Computed values

According to PBE+D3(BJ), NbTa3S7Se (#156) (biaxially strained by +3% in the (0001) plane) has a unit-cell parameter a of 3.418 Å, a length of lattice vector c of 23.20 Å, a density of 6.644 g cm⁻³, a mean nearest-neighbor separation of 2.500 Å, a shortest Se nearest-neighbour distance of 2.610 Å and a longest Se–neighbour distance in the first coordination sphere of 2.610 Å.
According to rSCAN, MnZnO2 (P3m1) (+3% biaxial strain in the (0001) plane) has a density of states within about 0.2 eV of the Fermi energy of 0.060 states/eV per atom, a spin polarization around the Fermi energy of 78.57 % and a largest atomic spin magnetic moment of 4.460 Bohr magnetons.
At the DFT (PBEsol) level, a sheet of CoCrS2Br2 (-0.8% biaxial strain in its plane) shows a theoretical band-gap energy of 0.0 eV.
According to CHGNet 0.3.0 (machine-learned potential), Cu3TeS3Cl (#160) (biaxially strained by -0.8% in the (10-10) plane) has an atomic volume of 20 A^3/atom. As measured, unstrained Cu3TeS3Cl (R3m) has a volume of 20.34 Å³/atom (293 K, diffraction).
At the revTPSS level, Ga2Al2B3As7 (I-4m2) (remark: doubtful: it includes the strain energy of another functional's geometry) shows a formation energy of 0.0 eV atom⁻¹.
At the DFT (PBE) level, CaF2-type NiSi2 (+1.5% biaxial strain parallel to (001), zero out-of-plane strain) shows a minimum optical phonon frequency ω_min at the Γ point (imaginary modes negative) of 278.0 cm-1.
According to PBE+D3, B2NP (#187) (pressure: 4 GPa) has a direction-averaged hole mass mh (harmonic mean) of 0.084 m_0.
At the PBE+D3(BJ) level, TaWMo2Se8 (Pmm2) shows a longest W–neighbour distance in the first coordination sphere of 2.540 Å.
At the DFT (PBE) level, Ti3CN2 (#164) (remark: without LO-TO splitting) shows a highest Γ-point phonon frequency of 642 cm-1.
At the MACE-MPA-0 (machine-learned potential) level, TaErO4 (#119) shows a minimum optical phonon frequency ω_min at the Γ point (imaginary modes negative) of 37.19 cm-1.
According to HSE03, Zn3CdSTe3 (#25) has a theoretical band-gap energy of 1.2 eV.
At the DFT (PBEsol) level, CoRuNb2 (#123) (remark: not the ground state) shows a vL (polycrystal) of 5.460 km s⁻¹, a transverse sound velocity vt of the polycrystalline aggregate of 2.208 km s⁻¹ and a θD from elastic constants of 303.4 K.
According to PET-MAD-S 1.6 (machine-learned potential), GaSi11 (#8) has a formation energy of 0.4 eV atom⁻¹.
At the DFT (r2SCAN) level, Ta5VC6 (#164) shows a density of 13.20 g cm⁻³, a mean nearest-neighbor separation of 2.201 Å, a unit-cell parameter a of 3.130 Å, a length of lattice vector c of 15.24 Å and a V-site bond length averaged over the 6 nearest neighbours of 2.150 Å.
At the DFT (r2SCAN) level, a sheet of GeTe (+2% biaxial strain in its plane) shows a mean nearest-neighbor separation of 2.712 Å, a vertical distance between the top and bottom atoms of 2.847 Å, a shortest Te nearest-neighbour distance of 2.712 Å and a longest Te–neighbour distance in the first coordination sphere of 3.476 Å.
At the DFT (PBEsol) level, M'-type TaDyO4 (-2% [010] uniaxial strain) (remark: not the ground state) shows an atomic volume of 12 A^3/atom. When unstrained TaDyO4 (P2/c) is measured, the volume is 12.36 Å³/atom (diffraction).
At the DFT (PBEsol) level, Al6V3Hf3C10 (#164) (biaxially strained by -2.25% in the (0001) plane) shows a density of states within about 0.4 eV of the Fermi energy of 0.235 states/eV per atom, an energy relative to the unstrained structure of 18.99 meV/atom and a ⟨σ∥⟩ (tension positive) of -12.62 GPa.
According to DFT (PBEsol), Nb2LiKSe6 (#155) has a density of 4.963 g cm⁻³, a mean nearest-neighbor separation of 2.582 Å, a unit-cell parameter a of 6.934 Å, a length of lattice vector c of 17.01 Å and a Se-site bond length averaged over the 2 nearest neighbours of 2.539 Å.
At the rev-vdW-DF2 level, TaFeS4 (#187) (biaxially strained by +3% in the (0001) plane) shows an atomic volume of 18 A^3/atom.
At the DFT-LDA level, TiTa2HfSi4 (#160) shows a density of states within about 0.2 eV of the Fermi energy of 0.607 states/eV per atom.
At the DFT (PBE) level, In5As2Sb3 (#119) shows a formation energy of -0.1 eV atom⁻¹.
According to DFT-LDA, AgPO2 (#99) has a density of states within about 0.2 eV of the Fermi energy of 0.129 states/eV per atom.
At the DFT (PBEsol) level, CaPbSn2O6 (Pmm2) shows an effective mass of electrons of 0.26 m_0.
According to DFT (r2SCAN), TiReS4 (P-6m2) (on the lattice of WReS4) has a density of states within about 0.2 eV of the Fermi energy of 0.544 states/eV per atom, a spin polarization around the Fermi energy of 60.15 % and a largest atomic spin magnetic moment of 0.610 Bohr magnetons.
At the DFT (r2SCAN) level, ZrSiO4 (#216) shows a theoretical band-gap energy of 5.4 eV. Experimentally, ZrSiO4 (body-centred tetragonal, I41/amd) has a band gap of 6.5 eV (approximate).
According to DFT (PBEsol), Ni4GeSi3 (#6) (biaxially strained by -2.4% in the (001) plane) has an atomic volume of 12 A^3/atom.
At the DFT (PBEsol) level, rock salt InTe (pressure: 2 GPa) (remark: without LO-TO splitting) shows a highest Γ-point phonon frequency of 100 cm-1.
At the PET-OMat-S (machine-learned potential) level, AlIn3P4 (P-43m) shows an atomic volume of 25 A^3/atom.
At the SevenNet-0 (machine-learned potential) level, HgPbSb2Te5 (P3m1) (remark: doubtful: it includes the strain energy of another functional's geometry) shows a formation energy of -0.2 eV atom⁻¹.
According to GW (G₀W₀@PBE), LiKSO (#156) has a theoretical band-gap energy of 2.7 eV.
According to DFT (PBE), SiC (#51) has a density of 3.017 g cm⁻³, a mean nearest-neighbor separation of 1.862 Å, a unit-cell parameter a of 2.823 Å, a unit-cell edge length b of 2.584 Å, a length of lattice vector c of 12.10 Å and a C-site bond length averaged over the 4 nearest neighbours of 1.666 Å. Measurements on SiC (phase not stated) find a density of 3.21 g/cm³ (pore-free).
According to DFT (PBEsol), AlGa2As3 (#44) has a direction-averaged hole mass mh (harmonic mean) of 0.098 m_0.